First-principles data

compound & symmetry & system & method & theoretical band-gap energy [eV] & expt. \\
\hline
tetragonal Y$_2$Pt$_2$In & P4/mbm & +3% biaxial strain in the (001) plane & DFT (r2SCAN) & 0.00 & - \\
monoclinic Ba$_2$BiTaO$_6$ & - & - & HSE06@PBE & 3.54 & Ba2BiTaO6 (R-3): band gap 3.2 eV (film, 40 nm, optical absorption) \\
rhombohedral CoRhCl$_6$ & R$\bar{3}$ & - & DFT (r2SCAN) & 0.00 & - \\
triclinic C$_7$H$_{10}$O$_5$ & P1 & - & DD-r2SCANH & 9.29 & - \\
Ca2WInO6 & Fm-3m & - & LDA (VWN) & 0.00 & - \\
MoRuSi & P-6m2 & on the lattice of MoRuGe & hybrid DFT (HSE06) & 0.00 & - \\
GaBAs2 & Pmc21 & - & GW (G₀W₀@r2SCAN) & 0.80 & - \\
LuTaO4 & I41/amd & - & hybrid DFT (HSE06) & 5.95 & - \\
Ga4Se3S & Cm & +1.5% shear strain between [010] and [100] & HSE06@PBE & 1.89 & - \\
triclinic Co$_2$PdPtNi$_5$ & P1 & - & HSEsol & 0.00 & - \\
C4H5N3O5 & P-1 & +1.5% biaxial strain in the (001) plane & r2SCAN+D3(BJ) & 2.83 & - \\
tetragonal KAuF$_4$ & P4/mmm & - & hybrid DFT (HSE06) & 0.00 & - \\
Ga5N4P & R3m & - & DFT (LDA) & 0.00 & - \\
orthorhombic HfZrTaO$_6$ & Cmmm & - & DFT (r2SCAN) & 0.00 & - \\
tetragonal Hf$_3$VCo$_4$ & P4/mmm & - & HISS & 0.00 & - \\
hcp Zn & - & - & GW (G₀W₀@PBEsol) & 0.00 & band gap 0 eV (a metal, no gap) \\
Au2GaAsSe4 & I-4 & - & hybrid DFT (HSE06) & 0.93 & - \\
tetragonal Ti$_2$Fe$_2$RhNiAl$_2$ & P$\bar{4}$m2 & - & PBEsol+DMFT & 0.00 & - \\
1T-NbS2 & P-3m1 & - & mBEEF & 0.00 & NbS2 (phase not stated): band gap 0 eV (a metal, no gap) \\
rhombohedral La$_2$GeCl$_2$ & R$\bar{3}$m & - & HSE06+D3 & 0.77 & - \\
monoclinic SbIn$_3$O$_6$ & P2$_1$/m & - & mBJ & 1.90 & - \\
epsilon1-Cu$_3$Ge & Pmmn & +2% uniaxial strain along [100] & DFT (PBEsol) & 0.00 & - \\
hexagonal Co$_3$N & - & +0.8% biaxial strain in the (10-10) plane & HSEsol & 0.00 & - \\
cubic CrAl & Fd$\bar{3}$m & - & HISS & 0.00 & - \\
tetragonal Cs$_2$AgBiCl$_6$ & I4/mmm & - & hybrid DFT (HSE06) & 2.70 & Cs2AgBiCl6 (elpasolite (double perovskite), Fm-3m): band gap 2.77 eV (powder, indirect) \\
rock-salt GaTe & - & at 2 GPa & v2-sregTM & 0.00 & GaTe (layered, C2/m) at ambient pressure: band gap 1.8 eV (0 K) \\
Co5Al & P-62m & at 4 GPa & DFT (LDA) & 0.00 & - \\
InGaB2As4 & Cm & at 5 GPa & r2SCANh & 0.92 & - \\
trigonal PbFe$_2$Cl$_6$ & P$\bar{3}$1m & - & DFT (r2SCAN) & 0.00 & - \\
C3H2F6O4S2 & P21 & - & rVV10 & 5.28 & - \\
monoclinic Au$_4$BSi & C2/m & on the lattice of Pt4BSi & DFT (r2SCAN) & 0.00 & - \\
Pt4S & P-421c & - & HSEsol & 0.00 & - \\